Formula & Space group & Case & Method & Remark & Result & experimental value \\
\hline
LiSbSe2 & P4/nmm, no. 129 & 2D slab, 1L & PBE+D3 & - & formation energy -0.6 eV atom⁻¹ & - \\
(100) Hf2Pd surface & I4/mmm, no. 139 & 9.8 Å slab & BLYP & - & DOS within ~0.2 eV of EF 0.784 states/eV per atom & - \\
(10-10) C14 ScMn2 surface & - & 8.4 Å slab & PET-OMat-S (machine-learned potential) & - & surface energy 1.8 J m-2 & - \\
GeSi3 & R3m, no. 160 & C replacing Ge (site 2 of 4), 1 of 12 replaced & PBEsol0 & - & computed widest DOS gap near the Fermi level EF 1.685 eV; computed electronic gap between occupied and empty levels 1.685 eV & - \\
MgZnO2 & C2, no. 5 & In replacing Zn (site 3 of 3), 1 of 9 replaced & GGA-PBEsol & - & a 4.605 angstrom; cell length b 13.79 angstrom; cell parameter along the c axis 4.591 angstrom; doped-site bond distance d_avg, averaged over the 4 nearest neighbours 2.100 angstrom; volumetric strain based on volume per atom 2.472 % & - \\
W3MoSi8 & Cmmm, no. 65 & - & r²SCAN & - & DOS within ~0.4 eV of EF 0.090 states/eV per atom & - \\
Hf2CN & R-3m, no. 166 & neutral Hf vacancy (next to 6 C), 32-atom supercell, referenced to the pure elements & GGA-PBEsol & - & formation energy 8.0 eV & - \\
WMoC & P3m1, no. 156 & - & PET-MAD-S 1.6 (machine-learned potential) & - & B0 289 GPa & - \\
BeGeAs2 & R3m, no. 160 & - & PET-MAD-S 1.6 (machine-learned potential) & - & lowest q = 0 optical phonon frequency ν_opt (minus sign if imaginary) 74.53 1/cm & - \\
SrZrAs2 & R-3m, no. 166 & - & LDA & - & DOS within ~0.4 eV of EF 0.195 states/eV per atom & - \\
Ca12Bi2PSb3O3 & Fmm2, no. 42 & - & revPBE+D3(BJ) & - & direction-averaged hole mass mh (harmonic mean) 0.251 m0; mixing enthalpy with respect to I4mm Ca4BiSbO and I4mm Ca4PSbO 5.406 meV per atom & - \\
Ni2SSe & P-6m2 & - & PET-OMat-S (machine-learned potential) & - & V/N 14 A^3/atom & - \\
(100) In2Al3As5 surface & Imm2, no. 44 & 8.3 Å slab & MS2 & doubtful: it includes the strain energy of another functional's geometry & surface energy 0.7 J m-2 & - \\
MnFeNiPt5 & Immm, no. 71 & - & PET-OMat-S (machine-learned potential) & - & V/N 14 A^3/atom & - \\
(100) RuNi3 surface & Pmmn, no. 59 & 6.2 Å slab & optB88-vdW & doubtful: it includes the strain energy of another functional's geometry & surface energy 2.3 J m-2 & - \\
alpha-plumbous oxide & - & Ga replacing Pb, 1 of 16 replaced & r²SCAN & doubtful: it includes the strain energy of another functional's geometry & substitution energy E_sub 0.4 eV & - \\
KO4I & I41/a & (001) surface, 13.0 Å film & LDA & - & valence band maximum below the vacuum level 7.9 eV & - \\
(110) rock salt strontium monoxide surface & Fm-3m, no. 225 & 3.6 Å slab & r²SCAN & - & valence band maximum below the vacuum level 3.3 eV & - \\
(001) rock salt magnesium monoxide surface & - & 6.3 Å slab & PW91 & - & valence band maximum below the vacuum level 5.3 eV & MgO (Fm-3m): ionisation energy 6.7 eV (MIES) \\
wurtzite carborundum & - & In replacing Si, -0.75% (0001) epitaxial strain, dopant fraction 1/18 & RPBE & doubtful: it includes the strain energy of another functional's geometry & substitution energy E_sub 4.8 eV & - \\
NaCl-type lithium hydride & - & Ga replacing Li, 1 of 27 replaced & GGA-PBE & - & a 4.083 angstrom; doped-site bond distance d_avg, averaged over the 6 nearest neighbours 2.250 angstrom; volumetric strain based on volume per atom 4.412 % & - \\
Sc2GaAlS6 & Cm & - & GGA-PBEsol & - & V/N 19 A^3/atom & - \\
GaS & R3m & sheet, 4 layers & HSE06@PBE & - & valence band maximum below the vacuum level 6.1 eV & GaS (P63/mmc): ionisation energy 6.5 eV (ultraviolet photoemission in ultrahigh vacuum) \\
AlGa2B3N6 & Cm & - & WC & doubtful: it includes the strain energy of another functional's geometry & formation energy -0.6 eV atom⁻¹ & - \\
PtCu4 & R-3m & (10-11) surface, 4.5 Å film & PET-OMat-S (machine-learned potential) & - & surface energy 1.7 J m-2 & - \\
Al3InSb2Bi2 & Fmm2, no. 42 & - & PBE+D3(BJ) & doubtful: the cell and its end members may not have kept one structure & mixing enthalpy with respect to P4mm In2SbBi and P4mm Al2SbBi 25.25 meV per atom & - \\
SnO2 & P63mc & sheet, 3 layers & rev-vdW-DF2 & - & computed Eg^dir 2.120 eV & SnO2 (P42/mnm): band gap 3.5 eV (n-type electrode) \\
Ga2SeS & P63mc, no. 186 & 2D slab, 1L & r2SCAN+rVV10 & doubtful & CBM depth below vacuum 3.5 eV & - \\
BiSbSTe2 & R3m, no. 160 & - & PBE+D3 & - & computed Eg^dir 0.365 eV & - \\
NiCu & P-6m2 & (11-20) surface, 4.9 Å film & optB88-vdW & - & DOS within ~0.2 eV of EF 1.137 states/eV per atom & - \\
MgCd3HgTe5 & Imm2 & - & MACE-MPA-0 (machine-learned potential) & - & B0 34 GPa & - \\
BiSbSeTe2 & C2/m, no. 12 & 2D slab, 1L & PBE+D3(BJ) & - & CBM depth below vacuum 4.3 eV & - \\